{"formula": "ordered ZrS1.5Te0.5", "sg": "P3m1, trigonal", "case": "ε_biax = +3% in the (0001) plane", "xc": "PBE+D3(BJ)", "volume [Å³ per atom]": 24.0}
{"formula": "O2Sn", "sg": "C2/c, monoclinic", "xc": "PBE", "volume [Å³ per atom]": 16.9, "measured": "O2Sn (P42/mnm): volume 11.92 Å³/atom (diffraction)"}